Calculated properties

crystal, space group, case, expt., functional, remark, result
RuCo3Si4, R3, "ε_[1-100] = -4.5%, uniaxial", -, PBEsol, -, volume per atom 11.0 Å³ per atom
β-silicon carbide, -, ε_biax = +1% in the (001) plane, "unstrained SiC (3C (zinc blende), F-43m): highest zone-centre phonon = 797.5 cm⁻¹ (292 K, FTIR reflectance)", non-SCC DFTB (tight binding), without LO-TO splitting, maximum zone-center phonon frequency (no LO-TO splitting) 703 cm-1
Pb2ZrHfO6, Cm, -, -, vdW-DF2, -, volume per atom 15.6 Å³ per atom
ordered W0.5Mo0.5O3, P4cc, ε_biax = -1.5% in the (001) plane, -, r2SCAN, -, volume per atom 13.3 Å³ per atom
TiNiSi2, P4/mmm, -, -, PBEsol, -, volume per atom 12.4 Å³ per atom
GaNbCGe, R3m, -, -, LDA, doubtful: it includes the strain energy of another functional's geometry, formation enthalpy 0.32 eV/atom
ordered Ga0.5Al0.5Sb, P-4m2, -, "Ga0.5Al0.5Sb (alloy, F-43m): Knoop hardness = 335 kgf/mm² (polycrystal)", PBE, -, C33 74.45 GPa; C44 36.21 GPa; isotropic Poisson ratio (VRH) 0.245; HV (empirical estimate) 4.378 GPa; longitudinal sound velocity vl (polycrystalline) 4.279 km/s; transverse sound velocity vt of the polycrystalline aggregate 2.488 km/s
ordered Hf0.5Zr0.25Ti0.25O2, C222, "ε = +1.6% along [001], all other strain components zero", -, r2SCAN, -, energy relative to the unstrained structure 2.787 meV/atom; axial stress under uniaxial loading (tensile positive) 4.515 GPa
ZrTa2N3, C2/m, -, -, PET-MAD-S 1.6 (machine-learned potential), -, volume per atom 11.2 Å³ per atom
ordered NbSe0.75Te1.25, P3m1, -, -, PBE, doubtful: it includes the strain energy of another functional's geometry, formation enthalpy -0.57 eV/atom
InGaAl2O6, Cm, -3% biaxial strain in the (010) plane, -, r2SCAN, -, volume per atom 10.4 Å³ per atom
LaZn3Si2, P6/mmm, -, -, RPBE, doubtful: it includes the strain energy of another functional's geometry, formation enthalpy -0.13 eV/atom
Ru2IrNiSi8, R3m, at 15 GPa, -, PBE, -, volume per atom 13.7 Å³ per atom
CrFeB4, P-6m2, "ε_[1-100] = +1%, uniaxial", -, PBEsol, -, D(E) averaged from about 0.2 eV below to about 0.2 eV above EF 0.478 states/eV per atom; energy relative to the unstrained structure 0.739 meV/atom; axial stress under uniaxial loading (tensile positive) 3.126 GPa
K6TaNbSe8, R3, -, -, r2SCAN, -, calculated density 3.625 g/cc; mean nearest-neighbor separation 2.752 Å; a-axis lattice constant 11.76 Å; lattice constant c 13.09 Å; Ta-site bond length averaged over the 4 nearest neighbours 2.408 Å
InGaAlN3, Cm, "ε_[100] = -2.4%, uniaxial", -, PBE, -, largest Al–ligand distance in the first coordination shell 1.956 Å; mean lateral strain ε_lat 0.670 %